First-principles data

Crystal & Symmetry & Theory & V/N [Å³/atom] & experimental value \\
\hline
SiO$_{2}$ (silicon(IV) oxide) & C2/c & PET-MAD-S 1.6+D3(BJ) (machine-learned potential) & 13.7 & volume 17.22 Å³/atom (diffraction) \\